DFT results

Task: estimate the r2SCAN+DMFT on the frontier bands at 600 K with U = 2.7 eV, paramagnetic result for Li2RhO3 (C2/m, monoclinic) (u: 2.7, bands: r2scan, kelvin: 600).
Answer: paramagnet's gap by DMFT on the frontier bands 0.0 eV and paramagnet's lasting local moment along one axis by DMFT on the frontier bands 0.9 μB

Q: What does r2SCAN+DMFT on the frontier bands at 600 K with U = 3.5 eV and J = 0.45 eV, paramagnetic give for V2O3 (C2/c, monoclinic) (u: 3.5, j: 0.45, bands: r2scan, kelvin: 600)?
A: The paramagnet's gap by DMFT on the frontier bands is 0.0 eV and the paramagnet's lasting local moment along one axis by DMFT on the frontier bands is 1.7 μB.
In experiments on V2O3 (C2/c), the band gap is 0.6 eV (at an unstated temperature).